Calculated properties

crystal, space group, case, functional, remark, result, observed
MgCdSe2O8, C2/m, -, PBE+D3, -, direction-averaged hole mass mh (harmonic mean) 1.855 m_0, -
ZnCd3Sn2O8, "Pm, No. 6", -, DFT-PBEsol, -, direction-averaged hole mass mh (harmonic mean) 2.615 m_0; maximum phonon frequency at Γ (simulation cell) 605.7 1/cm, -
InGa2Al3P6, "Cm, No. 8", -, DFT-PBEsol, -, direction-averaged hole mass mh (harmonic mean) 0.276 m_0; isotropic shear modulus μ (Hill approximation) 45.11 GPa; E_VRH 114.5 GPa; maximum phonon frequency at Γ (simulation cell) 431.1 1/cm; ΔE_mix vs. R3m GaAlP2 and R3m InAlP2 -2.383 meV atom⁻¹; Poisson's ratio (Voigt–Reuss–Hill average) 0.269, -
GeSb2Se2Te2, R3m, -, LAK, -, direction-averaged hole mass mh (harmonic mean) 0.353 m_0, -
GeP, C2/m, "sheet, 2 layers", PBE+D3, -, direction-averaged hole mass mh (harmonic mean) 0.381 m_0, -
CdGa2S4, Ama2, -, DFT (LDA), -, direction-averaged hole mass mh (harmonic mean) 0.510 m_0, "CdGa2S4 (I-4): hole mass = 0.59 m_e (single crystal, 10 K, analysis of measured exciton spectra)"
WMoS2Se2, "Cm, No. 8", -, PBE+D3(BJ), -, direction-averaged hole mass mh (harmonic mean) 0.767 m_0, -
PbZnSe2, "R3m, No. 160", -, DFT (LDA), -, direction-averaged hole mass mh (harmonic mean) 0.331 m_0, -
CdHgBr4, "C2/m, No. 12", "2D slab, N = 2 layers", PBE+D3(BJ), doubtful, direction-averaged hole mass mh (harmonic mean) 0.950 m_0, -
GaBAl10N12, "P1, No. 1", -, DFT-r2SCAN, -, direction-averaged hole mass mh (harmonic mean) 0.714 m_0, -
Ge2SSe, "Pmc21, No. 26", "2D slab, N = 2 layers", DFT-PBEsol, -, direction-averaged hole mass mh (harmonic mean) 0.431 m_0, -
Sn3PbF8, Pm-3m, -, WC, -, direction-averaged hole mass mh (harmonic mean) 2.833 m_0, -
SnZnSe2, "R3m, No. 160", "2D slab, N = 2 layers", PBE+D3(BJ), -, direction-averaged hole mass mh (harmonic mean) 0.229 m_0, -
PbSbAsO6, "P312, No. 149", -, DFT-PBE, -, direction-averaged hole mass mh (harmonic mean) 0.674 m_0; isotropic shear modulus μ (Hill approximation) 47.46 GPa; E_VRH 123.4 GPa; maximum phonon frequency at Γ (simulation cell) 653.5 1/cm; ΔE_mix vs. P-31m PbAs2O6 and P-31m PbSb2O6 12.95 meV atom⁻¹; Poisson's ratio (Voigt–Reuss–Hill average) 0.300, -
Ba2SnPbHf4O12, "Pmm2, No. 25", -, revPBE, doubtful, direction-averaged hole mass mh (harmonic mean) 2.346 m_0, -
Zn3CdSe2STe, Pmm2, -, DFT-PBE, doubtful, direction-averaged hole mass mh (harmonic mean) 0.210 m_0, -